According to r2SCAN, ScGa4AlP6 in P3m1 has a volume of 21.2 Å³/atom.
At the r2SCAN level, CdAl2S4 in I-4 (on the lattice of CdAl2Se4) shows a static permittivity of 8.2.
According to HSE06, Mo6AgNi in Pm-3 has a bulk modulus of 251 GPa.
At the MACE-MPA-0 (machine-learned potential) level, cubic perovskite SrFeO3 (+4.5% uniaxial strain along [001], other dimensions held) shows an energy relative to the unstrained cell of 16.67 meV/atom and a uniaxial stress, positive in tension of 9.202 GPa.
At the PET-OMat-S (machine-learned potential) level, Ti4GaSiC2 in P-6m2 shows an elastic constant C44 of 113.2 GPa, a Poisson's ratio (Hill average) of 0.206, a longitudinal speed of sound in a polycrystal of 7.654 km/s, a transverse speed of sound in a polycrystal of 4.659 km/s and an elastic Debye temperature of 645.2 K.
At the AM05 level, Y2NS in R3m shows a volume of 17.4 Å³/atom.
According to r2SCAN+rVV10, Cd5ZnSSe5 in R3 (+0.5% biaxial strain in the (0001) plane) has a volume of 26.9 Å³/atom.
At the HISS level, Rh3Sn in I4/mmm (remark: without LO-TO splitting) shows a top optical phonon of 244 cm-1.
At the SCAN level, La3AlS in Pm-3m (on the lattice of La3ScS) shows a density of states within about 0.2 eV of the Fermi level of 0.584 states/eV per atom.
At the HSE06 level, In7Pb2 in P-31m shows a calculated band gap of 0.00 eV.
According to r2SCAN, ordered Rb0.5Cs0.5TlBr0.5Cl1.5 in Pm has a lowest optical phonon at the zone centre (negative if imaginary) of 19.53 cm⁻¹, a mean electronic relative permittivity of 3.017 and a long-wavelength refractive index (mean over directions) of 1.737.
At the LAK level, Ta2WAl in P4/mmm shows an energy of formation of -0.18 eV/atom.
At the PBEsol level, BaNi2As2 in I4/mmm (on the lattice of BaRu2As2) shows a density of states within about 0.2 eV of the Fermi level of 0.761 states/eV per atom, a Drude plasma energy (mean over directions) of 4.479 eV, a Drude plasma energy (in the basal plane) of 5.106 eV, a Drude plasma energy (along c) of 2.834 eV, a resistivity times mean free path, ρλ (mean over directions) of 11.63 10⁻¹⁶ Ω m² and a resistivity times mean free path, ρλ (in the basal plane) of 9.013 10⁻¹⁶ Ω m². As measured, BaNi2As2 (I4/mmm) has a plasma energy of 4.33 eV (roughly, in the basal plane, from the sum rule up to 7,500 cm⁻¹, at 300 K, by optical reflectance, on a single crystal). As measured, unstrained BaNi2As2 (I4/mmm) has a plasma energy of 4.67 eV (single crystal, in the basal plane, 300 K, reflectance).
At the HSE06 level, ordered Sn0.625Si0.375 in Cm shows a lowest optical phonon at the zone centre (negative if imaginary) of 44.49 cm⁻¹.
At the HSE12 level, HfMoNiSi2 in I-4m2 (remark: without LO-TO splitting) shows a top optical phonon of 530 cm-1.
According to PET-OMat-S (machine-learned potential), ordered Mg0.2Cd0.2Hg0.6Se in R3m has an energy of formation of -0.48 eV/atom.
According to r2SCAN+D3(BJ), Ga2TeSe in R3m (-1.5% biaxial strain in the (0001) plane) has a volume of 26.9 Å³/atom.
At the r2SCAN+D3(BJ) level, ordered Sn0.5Ge0.5AsSe in Pnna shows an energy of formation of -0.22 eV/atom.
According to vdW-DF-cx, ordered BeSn0.5Si0.5As2 in I-4 has an energy of formation of -0.18 eV/atom.
At the r2SCAN level, NbVO5 in Pmn21 (+2.4% biaxial strain in the (001) plane) (remark: without LO-TO splitting) shows a top optical phonon of 1006 cm-1.
At the r2SCAN level, PbTe in P6_3/mmc (-0.8% uniaxial strain along [11-20]) shows a lowest optical phonon at the zone centre (negative if imaginary) of -30.00 cm⁻¹.
According to MS-PBEl, ScPdCuSn in F-43m has an energy of formation of -0.69 eV/atom.
At the r2SCAN level, InGa4N4Sb in R3m shows an energy of formation of -0.42 eV/atom.
At the PBEsol level, SrAl2S4 in I422 shows a static permittivity of 9.4.
According to PBEsol, In4As3Bi in P-43m (remark: without LO-TO splitting) has a top optical phonon of 198 cm-1.
At the HSE06 level, Mo3S3Se2Te in P3m1 (remark: doubtful: it includes the strain energy of another functional's geometry) shows an energy of formation of -0.45 eV/atom.
At the AM05 level, YZrZn4 in F-43m shows a density of states within about 0.2 eV of the Fermi level of 1.158 states/eV per atom.
At the Stillinger-Weber (force field) level, ordered CdS0.2Te0.8 in I-4 (+2.25% shear strain between [001] and [110]) (remark: without LO-TO splitting) shows a top optical phonon of 335 cm-1.
According to r2SCAN+rVV10, TiTe2 in P6_3/mmc has an energy of formation of -0.73 eV/atom. When TiTe2 (P-3m1) is measured, the formation enthalpy is -50.9 kcal/mol.
According to rigid-ion Morse (force field), ordered Ba0.5Sr2.5SiO5 in Fmm2 (-3.6% biaxial strain in the (001) plane) has a volume of 14.7 Å³/atom.
At the PBEsol level, ordered Cd0.75Hg0.25S0.75Te0.25 in Cm shows a volume of 27.0 Å³/atom.
At the r2SCAN level, PrScPt2Zn in F222 shows a net moment of 0.51 μB/atom.